According to r²SCAN, Sc$_3$Ni$_4$Si$_4$ in Immm has a plasma energy (a) of 3.4 eV, a plasma energy (b) of 2.1 eV and a plasma energy (c) of 2.8 eV. At the r²SCAN level, magnesium sulfide (MgS) in R3m (remark: without LO-TO splitting) shows a top optical phonon of 418 cm-1. Experiment gives MgS (Fm-3m) a highest zone-centre phonon of 240 cm⁻¹ (infrared spectroscopy). According to r²SCAN+rVV10, DyCo(CN)$_6$·4H$_2$O in Cmcm has a vibrational free energy (50 K) of 165 meV/atom, a vibrational free energy (100 K) of 164 meV/atom, a vibrational free energy (200 K) of 156 meV/atom, a vibrational free energy (298 K) of 142 meV/atom, a vibrational free energy (600 K) of 72 meV/atom and a vibrational free energy (1000 K) of -66 meV/atom. At the r²SCAN level, cesium tin fluoride (CsSnF$_3$) in Pnma shows a percent change of axes for 1 percent of volume (a) of 0.70, a percent change of axes for 1 percent of volume (b) of -0.01 and a percent change of axes for 1 percent of volume (c) of 0.31. According to r²SCAN+U, CoTeO$_4$ in P2$_1$/c (remark: without LO-TO splitting) has a top optical phonon of 754 cm-1. According to r²SCAN, yttrium tantalate (YTaO$_4$) in P2$_1$/c has a Frohlich binding (hole) of 342 meV and a Frohlich binding (electron) of 272 meV. At the r²SCAN level, strontium orthostannate (Sr$_2$SnO$_4$) in Cmce shows a static permittivity of 17.9. At the HSE06+SOC level, CB electrons in Li$_5$NBr$_2$ in Immm shows a highest power factor over relaxation time (300 K) of 2.5 ×10¹⁰ W/(m K² s), a highest power factor over relaxation time (600 K) of 8.7 ×10¹⁰ W/(m K² s) and a highest power factor over relaxation time (900 K) of 21 ×10¹⁰ W/(m K² s). At the r²SCAN+SOC level, CB electrons in NdCuW$_2$O$_8$ in P$\bar{1}$ shows a Seebeck coefficient at 900 K (doping 1e+18 per cm³) of -730 μV/K, a Seebeck coefficient at 900 K (doping 1e+19 per cm³) of -538 μV/K, a Seebeck coefficient at 900 K (doping 1e+20 per cm³) of -340 μV/K and a Seebeck coefficient at 900 K (doping 1e+21 per cm³) of -149 μV/K. At the r²SCAN level, Lu$_{15}$YO$_{24}$ in C2 shows an elastic constant (C11) of 266 GPa, an elastic constant (C12) of 120 GPa, an elastic constant (C13) of 100 GPa, an elastic constant (C22) of 247 GPa, an elastic constant (C23) of 121 GPa and an elastic constant (C33) of 267 GPa. According to r²SCAN, Ca$_4$BiO(PO$_4$)$_3$ in P2$_1$/m (remark: has imaginary modes) has a most imaginary phonon frequency of -38 cm-1, a highest phonon frequency of 1149 cm-1 and a highest longitudinal phonon frequency at gamma of 1149 cm-1. At the r²SCAN level, Y4N2S3 in C2/m (at 300 K) shows a lattice thermal conductivity within one 100 nm grain (a) of 3.8 W/(m K), a lattice thermal conductivity within one 100 nm grain (b) of 8.7 W/(m K) and a lattice thermal conductivity within one 100 nm grain (c) of 4.1 W/(m K). According to r²SCAN+rVV10, La2PdS3 in C2/c has a highest phonon frequency of 346 cm-1, a highest longitudinal phonon frequency at gamma of 346 cm-1, a mean phonon frequency of 167 cm-1, a Debye temperature of the mean phonon frequency of 321 K, a widest phonon gap of 14 cm-1 and a zero point energy of 31.1 meV/atom. According to r²SCAN+SOC, p-type conduction in magnesium selenate (MgSeO$_4$) in Cmcm has a Seebeck coefficient at 900 K (doping 1e+18 per cm³) of 822 μV/K, a Seebeck coefficient at 900 K (doping 1e+19 per cm³) of 624 μV/K, a Seebeck coefficient at 900 K (doping 1e+20 per cm³) of 426 μV/K and a Seebeck coefficient at 900 K (doping 1e+21 per cm³) of 233 μV/K. At the r²SCAN+U and HSE06 level, NbVO$_4$ in Cmm2 shows a highest polar longitudinal frequency of 822 cm-1. According to HSE06+SOC, CB electrons in ZnBeS$_2$ in Pmc2$_1$ has a Seebeck coefficient at 900 K (doping 1e+18 per cm³) of -688 μV/K, a Seebeck coefficient at 900 K (doping 1e+19 per cm³) of -490 μV/K, a Seebeck coefficient at 900 K (doping 1e+20 per cm³) of -298 μV/K and a Seebeck coefficient at 900 K (doping 1e+21 per cm³) of -142 μV/K. According to r²SCAN, CaB$_2$C$_6$ in Fmm2 has a vibrational free energy (50 K) of 142 meV/atom, a vibrational free energy (100 K) of 141 meV/atom, a vibrational free energy (200 K) of 137 meV/atom, a vibrational free energy (298 K) of 130 meV/atom, a vibrational free energy (600 K) of 84 meV/atom and a vibrational free energy (1000 K) of -19 meV/atom. According to r²SCAN, Pb3Zn3(TeO6)(PO4)2 in P321 has an isochoric specific heat at 298 K of 0.343 J/(g K). According to r²SCAN, scandium monotelluride (ScTe) in P6$_3$/mmc (for T = 600 K) has a cubic forces at classical thermal displacements percent of harmonic of 29, a four phonon percent of heat carrying phonons scattering of 13 and a tunnelling percent of conductivity of 13. According to r²SCAN+rVV10, K2BiScTe4 in P2/m (remark: without LO-TO splitting) has a top optical phonon of 207 cm-1. At the r²SCAN level, Ba2Ir3O8 in C2/m (remark: without LO-TO splitting) shows a top optical phonon of 645 cm-1. At the r²SCAN+rVV10 and r²SCAN level, K2ZnBr4 in P21 shows an elastic constant (C44) of 7.0 GPa, an elastic constant (C55) of 9.3 GPa, an elastic constant (C66) of 4.8 GPa, an elastic constant (C15) of -5.8 GPa, an elastic constant (C25) of 0.3 GPa and an elastic constant (C35) of 4.5 GPa. According to r²SCAN+U, ScCrTeO$_6$ in P$\bar{3}$1c (for T = 300 K) has a lattice thermal conductivity within one 100 nm grain (a) of 8.9 W/(m K), a lattice thermal conductivity within one 100 nm grain (b) of 8.9 W/(m K) and a lattice thermal conductivity within one 100 nm grain (c) of 6.4 W/(m K). At the HSE06 level, niobium tetrachloride (NbCl$_4$) in C2/m shows an electronic permittivity of 4.16, a refractive index of 2.04, a birefringence of 0.540, a reflectance below the gap of 0.117 and an electronic polarisability of 14.9 Å³ per formula unit.